Computed values

We ran DFT-LDA on F6 Sn1 Zn1 (Fm-3m, No. 225) and found that its volume is 15 Å³/atom. When F6 Sn1 Zn1 (R-3) is measured, the volume is 13.55 Å³/atom (diffraction). We ran vdW-DF on Ba3MgO (Pm-3m) and found that its volume is 36 Å³/atom. We ran r²SCAN on MgBeZn2Te4 (R3m) (-1.6% biaxial strain in the (10-10) plane) and found that its volume is 28 Å³/atom. We ran r²SCAN+D3(BJ) on Br1 Cl1 H2 K4 (P2/m, No. 10) (under 8 GPa) and found that its volume is 21 Å³/atom. When KAuC2 (P4/mmm) is calculated with TM, the volume is 23 Å³/atom. When Co3 Cr2 Mo1 Ta6 (Immm, No. 71) is calculated with r²SCAN+rVV10, the volume is 15 Å³/atom. We ran HSE on Cd1 Cu2 S1 Se1 Sn1 Te2 (Cm, No. 8) and found that its volume is 27 Å³/atom. We ran r²SCAN on Ga2 S2 Te1 (Cc, No. 9) (uniaxially strained by -1.5% along [100]) and found that its volume is 26 Å³/atom. When Ag1 Au1 Cu1 Sb1 Se4 (P222, No. 16) is calculated with PET-MAD-S 1.6 (machine-learned potential), the volume is 23 Å³/atom. When Ag1 C2 In1 Zr4 (P-6m2, No. 187) is calculated with PET-MAD-S 1.6 (machine-learned potential), the volume is 18 Å³/atom. When Al1 Ga2 Sb5 Tl2 (R3m, No. 160) is calculated with PET-OMAD-S (machine-learned potential), the volume is 32 Å³/atom. When chalcopyrite BeSiN2 is calculated with GGA-PBEsol, the volume is 8 Å³/atom. Experiment gives BeSiN2 (Pna21) a volume of 8.36 Å³/atom (diffraction).